Simulation summary

HSE06 run on YRhNiB2C (space group I-4m2), (100) surface, 5.4 Å film finished: theoretical band gap = 0.00 eV
HSE06 run on CsBr2(110) (space group I4/mmm, No. 139), 13.8 Å film finished: theoretical band gap = 3.21 eV
HSE06 run on AlInBP3 (space group Cm, No. 8) finished: theoretical band gap = 1.30 eV
r²SCAN+D3(BJ) run on Nb2WSe4S2 (space group Cm) finished: average distance d_avg from Se to the 3 nearest atoms = 2.612 angstrom, average distance d_avg from S to the 3 nearest atoms = 2.426 angstrom
r2SCAN run on Al3P2Sb(010) (space group Imm2, No. 44), 12.1 Å film finished: surface formation energy = 1.00 J m-2
PBEsol run on Fe2Si (space group P-3m1), Ru substituting for Fe (next to 8 Fe), 1 in 24 finished: substitutional energy = 1.41 eV
GW (G0W0 from HSE06) run on Ti6PbSrO14 (space group Pm, No. 6) finished: median optical transition energy = 8.816 eV
LDA run on Al4Ni2PtCo(110) (space group P4mm, No. 99), 10.2 Å film (remark: doubtful: it includes the strain energy of another functional's geometry) finished: surface formation energy = 2.05 J m-2
optPBE-vdW run on Ge5Si (space group P31m), P substituting for Si, 1 in 6 finished: theoretical electronic gap between occupied and empty levels = 0.000 eV
PBEsol run on Zn2NiSr2P3 (space group P63/mmc, No. 194), Ba_Sr, 1 in 12 (remark: doubtful) finished: spin polarization around the Fermi energy = -1.07 %, total magnetic moment per cell = 0.177 Bohr magnetons
WC run on ilmenite-type lithium metaniobate (space group R-3, No. 148) (remark: doubtful: it includes the strain energy of another functional's geometry) finished: formation energy per atom = -2.60 eV atom⁻¹ [observed: LiNbO3 (rhombohedral, R3c): formation enthalpy = -1342 kJ/mol (powder, 298 K, oxide melt solution calorimetry with thermochemical cycle)]
HSE12s run on Ni5Pd2Fe(100) (space group I4/mmm, No. 139), 7.3 Å film finished: workfunction = 4.34 eV
PBEsol run on MgCaSrP2 (space group Cmc21, No. 36) finished: volume per atom = 24.2 A^3/atom
rev-vdW-DF2 run on Ta2Se (space group P4/nmm, No. 129) finished: density of states within about 0.4 eV of the Fermi energy = 0.592 states/eV per atom
r2SCAN run on Sc2N (space group R-3m, No. 166) finished: volume per atom = 16.1 A^3/atom
PBEsol run on PtTe (space group P63/mmc) finished: density of states within about 0.2 eV of the Fermi energy = 0.563 states/eV per atom